| Crystal | Space group | Case | Theory | Remark | Result | observed |
|---|---|---|---|---|---|---|
| AgAuCs₂Te₂ | P-6m2 | uniaxial strain ∥ [0001]: -0.5% | DFT (PBEsol) | - | V/N 35.6 Å³/atom | - |
| silicon carbide | P4₂/mnm | +0.8% (001) biaxial strain | EDIP (force field) | - | strain energy 1.651 meV/atom; direction-averaged in-plane stress σ_ip (positive for tension) 2.953 GPa | - |
| Pb3SSe2 | P-3m1 | - | DFT (PBEsol) | - | V/N 27.5 Å³/atom | - |
| Ag₂CdTe₄V | I-42m | - | DFT (PBEsol) | - | compression modulus 49 GPa | - |
| KInS2 | R3m | - | SCAN | doubtful | electron band mass 0.24 mₑ | - |
| Ga₂InN₃Zr₆ | C2/m | - | DFT (PBEsol) | - | elastic Debye temperature θ_D 427.7 K | - |
| Rh | R-3m | - | HSE06 hybrid DFT | without LO-TO splitting | highest optical phonon frequency at Γ 227 cm⁻¹ | - |
| BeCuP | F-43m | - | r2SCAN meta-GGA | - | electron band mass 0.42 mₑ | - |
| LaN₂W | P4/mmm | - | r2SCAN meta-GGA | - | V/N 14.4 Å³/atom | - |
| Cd₂HgIn₃S₃Sb₃ | Cm | - | BLYP | doubtful: it includes the strain energy of another functional's geometry | mixing enthalpy with respect to R3m CdInSbS and R3m HgInSbS -3.304 meV/atom | - |
| Pd₂PtSn | P4/mmm | -4.5% (001) biaxial strain, out-of-plane dimension fixed | HISS | without LO-TO splitting | highest optical phonon frequency at Γ 261 cm⁻¹ | - |
| Hf3IrAl3Si2 | P-62m | - | SCAN+rVV10 | - | V/N 16.2 Å³/atom | - |
| Ag₃AlIn₂Pd₃Pt₃ | Cmm2 | - | DFT (PBEsol) | - | compression modulus 164 GPa | - |
| AlAuV | P6₃/mmc | - | r²SCAN-L | not the ground state | E_f -0.26 eV atom⁻¹ | - |
| AgAlF₆Tl₂ | Fm-3m | - | HSE06 hybrid DFT | - | E_f -2.49 eV atom⁻¹ | - |
| CaGe₂Mg₅O₂ | Imm2 | - | HSE06 hybrid DFT | - | calculated energy band gap 0.00 eV | - |
| Cu₅Pt₂Rh | I4/mmm | - | DFT (PBEsol) | - | electron-phonon resistivity at 300 K 10.5 uOhm cm | - |
| CdHgSeTe | Cm | - | mTASK | - | hole conductivity effective mass (directional harmonic mean) 0.160 mₑ | - |
| Pt₅Ti | Cmmm | - | r2SCAN meta-GGA | - | V/N 15.1 Å³/atom | - |
| CrV₅ | Cmmm | - | N12 | - | DOS within ~0.4 eV of E_F 1.432 states/eV per atom | - |
| MgO₅TiZr | Cmc2₁ | P = 4 GPa | DFT (PBEsol) | - | frequency of the lowest Γ-point optical mode (negative values denote imaginary frequencies) 97.53 cm⁻¹; one-third of the trace of the high-frequency dielectric tensor 4.508; direction-averaged n(0) 2.123 | - |
| AlBN2 | Pmn21 | - | BEEF-vdW | - | V/N 8.2 Å³/atom | - |
| Cu4Zn2Si2Se5S3 | P1 | - | r2SCAN meta-GGA | - | electron band mass 0.18 mₑ | - |
| Mo2N | P63/mmc | - | DFT (PBEsol) | - | V/N 11.8 Å³/atom | Mo2N (I41/amd): volume 11.76 Å³/atom (diffraction) |
| NiZn2Al6 | P-62m | - | HISS | - | calculated energy band gap 0.00 eV | - |
| Pb2HgSn3S6 | C2/m | - | HSEsol | - | calculated E_g^dir 0.556 eV | - |
| CaCu₂Se₄Si | I-42m | - | PBEsol+U+D4 | doubtful | electron band mass 0.17 mₑ | - |
| SSeZn₂ | P3m1 | P = 4 GPa | PET-MAD-S 1.6+D3(BJ) (machine-learned potential) | - | average lattice thermal conductivity at 300 K 19.13 W/m-K; in-plane (⊥ c) lattice thermal conductivity at 300 K 20.16 W/m-K; c-axis lattice thermal conductivity at 300 K 17.06 W/m-K; average lattice thermal conductivity of the isotopically pure crystal at 300 K 20.13 W/m-K | - |
| As₃KMg₄ | R-3m | using the KMg₄Sb₃ cell parameters | r²SCAN+D3(BJ) | - | calculated E_g^dir 0.774 eV | - |
| AlHfInNb | P4mm | - | DFT (PBEsol) | - | DOS within ~0.2 eV of E_F 0.476 states/eV per atom; average Fermi velocity 4.155 10⁵ m/s; G_VRH 62.71 GPa; VRH Young's modulus 161.6 GPa; C11 237.7 GPa; C12 65.67 GPa | - |
| GaSb₃Zr₂ | P-4m2 | applied [100]–[001] shear of +3.6% | SevenNet-0 (machine-learned potential) | without LO-TO splitting | highest optical phonon frequency at Γ 173 cm⁻¹ | - |
| Ba₂S₃Y | P-3m1 | - | r2SCAN meta-GGA | - | out-of-plane (c-axis) ρλ product 94.42 10⁻¹⁶ Ω m² | - |